Calculated properties

Q: What does DFT-PBEsol give for Sn3S2Se (space group P2/m) (remark: doubtful: the gap is so narrow that the bands may be crossed or inverted)?
A: The calculated band gap is 0.03 eV.

Q: What does PBE0@PBE give for Li4SiCS6 (space group C2)?
A: The calculated band gap is 2.72 eV.

Task: estimate the DFT-r2SCAN result for Pt3Ni5Si8 (space group Cm).
Answer: calculated band gap 0.00 eV

Task: estimate the DFT-PBEsol result for ordered KSn0.5Ge0.5O2 (space group C2).
Answer: calculated band gap 2.45 eV

Q: What does HSE06@PBE give for wurtzite CdSe (space group P63mc) (-3% uniaxial strain along [0001])?
A: The calculated band gap is 1.46 eV.
In the lab, unstrained CdSe (hexagonal, P63mc) shows a band gap of 1.7 eV.

Q: What does GW (G0W0 from LDA) give for CuAu-I Al0.5Ga0.5As?
A: The calculated band gap is 1.27 eV.

Q: What does TPSS give for BaTiTe3 (space group Pm)?
A: The calculated band gap is 0.00 eV.

Q: What does RPBE give for SrZn2Sb2 (space group P-3m1)?
A: The calculated band gap is 0.00 eV.
As measured, it has a band gap of 0.27 eV (polycrystal, thermal gap from the Seebeck maximum).

Task: estimate the HSE03 result for Li3TaSe2Te2 (space group Cmm2).
Answer: calculated band gap 2.55 eV

Q: What does DFT-HSE06 give for YSc2In2N5 (space group Imm2) (+1.6% biaxial strain in the (001) plane, other dimensions held)?
A: The calculated band gap is 2.39 eV.

Task: estimate the DFT-PBE result for Sc2InGaO6 (space group R3) (R3 order with 100% unlike pairs).
Answer: calculated band gap 3.04 eV

Q: What does DFT (LDA) give for ordered In0.375Ga0.625Te0.375Se0.625 (space group P3m1) (+3% biaxial strain in the (0001) plane, other dimensions held) (remark: doubtful: the gap is so narrow that the bands may be crossed or inverted)?
A: The calculated band gap is 0.06 eV.

Q: What does HSE06@PBE give for Ta2O5 (space group Pmmn) (at 6 GPa)?
A: The calculated band gap is 4.00 eV.
Measurements on Ta2O5 (phase not stated) at ambient pressure find a band gap of 4.0 eV.

Q: What does r2SCAN0 give for ordered Ge0.25Si0.75 (space group P2/m)?
A: The calculated band gap is 1.91 eV.

Task: estimate the revPBE result for LaZn (space group Pm-3m).
Answer: calculated band gap 0.00 eV
Experiment gives LaZn (Pm-3m) a band gap of 0 eV (B2, a metal, no gap).

Task: estimate the r2SCAN+rVV10 result for ZrSiC2 (space group R3m).
Answer: calculated band gap 1.24 eV